Calculated properties

Within PBEsol, B2 CsBr (remark: without LO-TO splitting) is found to have a top optical phonon of 69 cm-1. When it is measured, the highest zone-centre phonon is 76.39 cm⁻¹ (measured phonon dispersion). Within LDA, SrZrN2 (space group R-3m) (-2.4% biaxial strain in the (0001) plane, other dimensions held) (remark: without LO-TO splitting) is found to have a top optical phonon of 637 cm-1. cubic VC was studied in PET-MAD-S 1.6 (machine-learned potential) (remark: without LO-TO splitting), where its top optical phonon equals 509 cm-1. Within MACE-MPA-0 (machine-learned potential), Ru2TaTi (space group P4/mmm) (pressure: 2 GPa) (remark: without LO-TO splitting) is found to have a top optical phonon of 275 cm-1. Within PBE, Al2ScInN4 (space group P-42m) (remark: without LO-TO splitting) is found to have a top optical phonon of 651 cm-1. Within MACE-MPA-0+D3(BJ) (machine-learned potential), BiSbTe2 (space group P3m1) ((0001) plane strained biaxially by -1.2%) (remark: without LO-TO splitting) is found to have a top optical phonon of 171 cm-1. Within EAM (force field), L12-ordered CuAu3 (uniaxial strain ε = +2% along [001]) (remark: without LO-TO splitting) is found to have a top optical phonon of 155 cm-1. matlockite-type SrFBr (under uniaxial strain of -3% in the [110] direction, other dimensions fixed) was studied in PBE (remark: without LO-TO splitting), where its top optical phonon equals 287 cm-1. VTaS5 (space group Pmm2) was studied in PET-MAD-S 1.6 (machine-learned potential) (remark: without LO-TO splitting), where its top optical phonon equals 609 cm-1. Within PBEsol, NbTa2K3O9 (space group P4/mmm) (+4.5% [100]/[001] shear strain) (remark: without LO-TO splitting) is found to have a top optical phonon of 826 cm-1. BiTlSSe (space group P4/mmm) was studied in SevenNet-l3i5 (machine-learned potential) (remark: without LO-TO splitting), where its top optical phonon equals 138 cm-1. PbSn2SeTe2 (space group P21/m) was studied in PET-OMat-S (machine-learned potential) (remark: without LO-TO splitting), where its top optical phonon equals 137 cm-1. MgCd2N2 (space group I4/mmm) was studied in MACE-MPA-0 (machine-learned potential) (remark: without LO-TO splitting), where its top optical phonon equals 624 cm-1. Within PBE+D3, RbCsF2 (space group P4/mmm) (remark: without LO-TO splitting) is found to have a top optical phonon of 168 cm-1. Al2NiNb (space group I-4m2) was studied in MACE-MPA-0 (machine-learned potential) (remark: without LO-TO splitting), where its top optical phonon equals 354 cm-1. Within PET-OMat-S (machine-learned potential), GaInAsSb (space group Pmm2) (+1% uniaxial strain along [010]) (remark: without LO-TO splitting) is found to have a top optical phonon of 209 cm-1.